Crystal, Functional, Result, experimental value
D024 ZrPd₃, HSE, volume 16 Å^3/atom, volume 15.74 Å³/atom (diffraction)
O3-LiVO₂, r2SCANh, spin magnetic moment of V 1.48 μB, -
H-phase Ti₂AlC, vdW-DF-cx, volume 14 Å^3/atom, -
chalcopyrite silver indium sulfide, vdW-DF3-opt2, lattice parameter a 5.877 Å; c-axis lattice parameter 11.349 Å, "a = 5.828, c = 11.19 Å (chalcopyrite, 298 K, low-temperature form)"